r²SCAN predicts that SbTe₂ in C2/m has a formation energy per atom of -0.06 eV per atom.
r2SCAN+rVV10 predicts that α-tellurium dioxide (+2.4% uniaxial deformation along [100]) has a calculated Eg^dir of 3.536 eV. In the lab, unstrained TeO2 (alpha-TeO2 (paratellurite), P41212) shows a smallest direct gap of 3.79 eV (powder, diffuse reflectance spectroscopy).
HSEsol predicts that CrB-type molybdenum monoboride (biaxial ε∥ = +1.2%, (100) plane) has a frequency of the lowest Γ-point optical mode (negative values denote imaginary frequencies) of 207.9 cm-1.
RS-DDH gives TlNbOBr₄ in C2 (at p = 1 GPa) a calculated band-gap energy of 1.95 eV.
r2SCAN+D3(BJ) predicts that NaCuCdS₂ in P3m1 (remark: doubtful: it includes the strain energy of another functional's geometry) has a formation energy per atom of -0.85 eV per atom.
optPBE-vdW predicts that HgSnSe in P3m1 has a frequency of the lowest Γ-point optical mode (negative values denote imaginary frequencies) of 47.50 cm-1.
LDA predicts that Mg₂HgZnSe₄ in Pmm2 (remark: doubtful) has a low-frequency dielectric constant of 10.6.
r²SCAN gives Sc2InYN4 in R-3m a conduction-band effective mass of 0.42 m0.
r²SCAN gives YPdZnSi2 in I-4m2 an a of 4.024 Å, a lattice parameter c of 10.37 Å, a volumetric mass density of 6.266 g/cm³ and a mean nearest-neighbour distance of 2.531 Å.
LDA gives ZrAuMg4 in P6/mmm a DOS near EF (about ±0.2 eV) of 0.467 states/eV per atom.
BLYP gives β-mercuric sulfide (-0.5% uniaxial deformation along [001]) a volume per atom of 29.1 A^3/atom. When unstrained HgS (F-43m) is measured, the volume is 25.05 Å³/atom (diffraction).
vdW-DF2 predicts that MoGeSi in P4/mmm has a DOS near EF (about ±0.2 eV) of 0.221 states/eV per atom, a G_VRH of 119.2 GPa, an E_VRH of 274.6 GPa, a C11 of 268.6 GPa, a C12 of 70.15 GPa and a C13 of 55.31 GPa.
SevenNet-l3i5 (machine-learned potential) predicts that Pt₂CuAl in P4/mmm has a formation energy per atom of -0.72 eV per atom.
HSE06 gives K₂AgRhH₆ in P-3m1 (in the Rb₂AgRhH₆ lattice) a frequency of the lowest Γ-point optical mode (negative values denote imaginary frequencies) of -28.97 cm-1.
r2SCAN+D3(BJ) gives KAgF₂ in P6₃/mmc (biaxial ε∥ = -1.5%, (11-20) plane) a calculated Eg^dir of 2.534 eV.
HSE06 gives AlGa₃N₂P₂ in P3m1 (in the AlGa₃N₂As₂ lattice) (remark: doubtful: differences from other cells or methods may come from unequal k-meshes, smearings or other settings; without LO-TO splitting) a maximum zone-center phonon frequency (no LO-TO splitting) of 624 cm-1.
TPSSh gives Ag2In2SeS3 in C2 a calculated band-gap energy of 1.14 eV.
LDA predicts that IrPt₂ in I4/mmm has a DOS near EF (about ±0.2 eV) of 1.768 states/eV per atom and a Fermi velocity averaged over the Fermi surface of 3.680 10⁵ m/s.
PET-MAD-S 1.6 (machine-learned potential) gives Na2Ba2BiSb in P-4m2 a frequency of the lowest Γ-point optical mode (negative values denote imaginary frequencies) of 26.05 cm-1.
PBEsol predicts that VSn in P2₁3 has an electrical resistivity at 300 K of 43.9 μΩ-cm.
r²SCAN gives La2InSn in P4/mmm a DOS near EF (about ±0.2 eV) of 0.746 states/eV per atom and a Fermi velocity averaged over the Fermi surface of 3.356 10⁵ m/s.
PBE0 predicts that Mg₂Zn₃SSe₄ in R3m has a calculated band-gap energy of 3.30 eV.
MACE-MPA-0 (machine-learned potential) predicts that Mg₂Hg₅S₇ in R3m has a formation energy per atom of -0.49 eV per atom.
BEEF-vdW predicts that Cd₃Ga₃Bi₃SeS₂ in Cm has a formation energy per atom of -0.31 eV per atom.
r2SCAN+rVV10 gives Li₂HfBr₆ in P-31m a formation energy per atom of -1.90 eV per atom.
PET-OMat-S (machine-learned potential) predicts that pentacopper silicide in P-62m has a volume per atom of 11.8 A^3/atom.
PBEsol gives Sr₃CdC₄N₈ in R-3m a mean electronic dielectric constant ε∞ of 3.569, a n∞ (orientational average) of 1.889 and a signed birefringence (nε − nω) of 0.496.
r²SCAN predicts that FeIn in Pm-3m has a DOS near EF (about ±0.2 eV) of 1.042 states/eV per atom, a Fermi velocity averaged over the Fermi surface of 3.454 10⁵ m/s, a spin polarization P close to the Fermi level of -81.08 % and a largest single-site spin moment (m_max) of 2.719 μB.
PBEsol gives SrCdSi in P6₃/mmc a B0 of 47 GPa.
PBEsol predicts that Ba2PI in P-3m1 has a G_VRH of 14.06 GPa, an E_VRH of 35.87 GPa, a C11 of 44.38 GPa, a C12 of 20.17 GPa and a C13 of 14.03 GPa.
HSE06 gives PdTeSe in P2₁/c a calculated band-gap energy of 0.00 eV.
LDA gives YZnCuSi₂ in I-4m2 a volume per atom of 15.5 A^3/atom.